{"compound": "Lu4C2SSe", "space_group": "No. 187", "method": "DFT (PBEsol)", "stiffness matrix element C33 [GPa]": 245.5, "stiffness matrix element C44 [GPa]": 88.53, "Poisson's ratio (Voigt–Reuss–Hill average)": 0.199, "longitudinal wave speed cL in a polycrystal [km s⁻¹]": 4.829, "transverse wave speed cT in a polycrystalline solid [km s⁻¹]": 2.962, "θD from the mean sound velocity [K]": 375.1}
{"compound": "Mo5W4", "space_group": "P-3m1", "method": "hybrid DFT (HSE06)", "calculated VBM–CBM gap [eV]": 0.00}
{"compound": "CdAl4As4S", "space_group": "No. 160", "system": "-0.5% biaxial strain in the (10-10) plane", "method": "hybrid DFT (HSE06)", "calculated lowest direct bandgap [eV]": 2.445}
{"compound": "Cd2Zn3O5", "space_group": "I-4m2", "method": "hybrid DFT (HSE06)", "calculated lowest direct bandgap [eV]": 1.593, "measured": "Cd0.4Zn0.6O (alloy, wurtzite, P63mc): optical gap = 2.95 eV (direct, electrodeposited polycrystalline film, optical transmission)"}
{"compound": "Rb4I3BrF4", "space_group": "No. 38", "method": "DFT (PBEsol)", "static εr": 9.3}
{"compound": "MnAlF5 (manganese aluminum fluoride)", "space_group": "No. 71", "method": "WC", "maximum spin magnetic moment on a single atom [μB]": 4.429, "measured": "MnAlF5 (phase not stated): ordered moment = 4.05 μB (for Mn, 1.2 K)"}
{"compound": "PbVO2H", "space_group": "P4/mmm", "method": "SevenNet-l3i5 (machine-learned potential)", "remark": "not the ground state; doubtful: it relaxed to a cell whose proportions differ from the given one's by over 8%", "volume [Å^3/atom]": 12.5}
{"compound": "CaO (calcium oxide)", "method": "PET-OMAD-S (machine-learned potential)", "longitudinal wave speed cL in a polycrystal [km s⁻¹]": 7.839, "transverse wave speed cT in a polycrystalline solid [km s⁻¹]": 4.705, "θD from the mean sound velocity [K]": 650.2, "measured": "longitudinal speed of sound = 8.155 km/s (rock salt, 298 K, Hill average of single-crystal constants, ultrasonic pulse), transverse speed of sound = 4.88 km/s (rock salt, polycrystal), Debye temperature = 648 K (from elastic constants at 80-270 K)"}
{"compound": "Sc2O2S", "space_group": "P-3m1", "system": "-4.5% uniaxial strain along [0001], other dimensions held", "method": "DFT (LDA)", "calculated lowest direct bandgap [eV]": 2.901}
{"compound": "HfMoWC2", "space_group": "R3m", "method": "DFT (PBEsol)", "frequency of the lowest Γ-point optical mode (negative values denote imaginary frequencies) [cm-1]": 97.51}
{"compound": "SrCaI4", "space_group": "P2/m", "system": "-2% biaxial strain in the (100) plane", "method": "SevenNet-0+D3(BJ) (machine-learned potential)", "frequency of the lowest Γ-point optical mode (negative values denote imaginary frequencies) [cm-1]": 35.57}
{"compound": "InAlS3 (indium aluminum sulfide)", "space_group": "No. 12", "method": "rVV10", "volume [Å^3/atom]": 23.7}
{"compound": "LaZn2GaGe (lanthanum zinc gallium germanide)", "space_group": "No. 44", "method": "rSCAN", "remark": "doubtful: it includes the strain energy of another functional's geometry", "formation enthalpy [eV per atom]": -0.53}
{"compound": "Cd4HgS4Te", "space_group": "No. 44", "system": "+2% biaxial strain in the (001) plane", "method": "DD-r2SCANH+SOC", "calculated VBM–CBM gap [eV]": 1.30}
{"compound": "Nb6IrPd intermetallic", "space_group": "No. 139", "method": "hybrid DFT (HSE06)", "calculated VBM–CBM gap [eV]": 0.00}
{"compound": "TiSi2C3", "space_group": "No. 156", "method": "DFT (LDA)", "remark": "doubtful: it includes the strain energy of another functional's geometry", "formation enthalpy [eV per atom]": -0.15}
{"compound": "cubic perovskite KTaO3", "system": "+1.5% uniaxial strain along [110]", "method": "ωB97X", "calculated VBM–CBM gap [eV]": 8.45, "measured": "unstrained KTaO3 (perovskite, Pm-3m): band gap = 3.5 eV"}
{"compound": "PdIn intermetallic", "space_group": "No. 166", "method": "DFT (LDA)", "density of states within about 0.4 eV of the Fermi energy [states/eV per atom]": 0.344}
{"compound": "Ba4BiTe2Br", "space_group": "I4/mmm", "method": "r2SCAN+D4", "remark": "doubtful", "electron effective mass [m_e]": 0.37}
{"compound": "RbLiMgSe2 (rubidium lithium magnesium selenide)", "space_group": "No. 119", "method": "PET-OMAD-S (machine-learned potential)", "formation enthalpy [eV per atom]": -1.28}
{"compound": "BaPt2Cu3 intermetallic", "space_group": "No. 191", "method": "DFT (PBEsol)", "formation enthalpy [eV per atom]": -0.25}
{"compound": "CaNi2GaSi (calcium nickel gallium silicide)", "space_group": "No. 107", "method": "DFT (r2SCAN)", "D_calc [g cm⁻³]": 5.336, "mean nearest-neighbour distance [Å]": 2.456, "a [Å]": 4.008, "unit cell dimension c [Å]": 9.892, "⟨dNN⟩ (Ni site, 4-fold coordination) [Å]": 2.320}
{"compound": "BeZn5SSe5", "space_group": "No. 6", "method": "DFT (PBEsol)", "B0 [GPa]": 69}
{"compound": "B2PSb", "space_group": "No. 122", "method": "DFT (r2SCAN)", "stiffness matrix element C33 [GPa]": 261.9, "stiffness matrix element C44 [GPa]": 149.3, "Poisson's ratio (Voigt–Reuss–Hill average)": 0.142, "estimated Vickers hardness (empirical correlation) [GPa]": 19.12, "longitudinal wave speed cL in a polycrystal [km s⁻¹]": 7.797, "transverse wave speed cT in a polycrystalline solid [km s⁻¹]": 5.037}